First-principles data

| formula | symmetry | functional | result | experimental value |
|---|---|---|---|---|
| Tb4GaSbS9 | Aea2 | BEEF-vdW | unit-cell parameter a 13.645 Å; length of lattice vector b 14.016 Å; length of lattice vector c 14.238 Å | a = 13.53, b = 13.85, c = 14.05 Å (293 K, diffraction, on the paper's own axes) |
| monoclinic NaNiO$_2$ | - | revPBE+D3 | unit-cell parameter a 5.383 Å; length of lattice vector b 2.842 Å; length of lattice vector c 5.538 Å; angle β between lattice vectors a and c 110.83 degrees | a = 5.319, b = 2.845, c = 5.583 Å (Rietveld refinement of powder X-ray and neutron diffraction, on the paper's own axes) |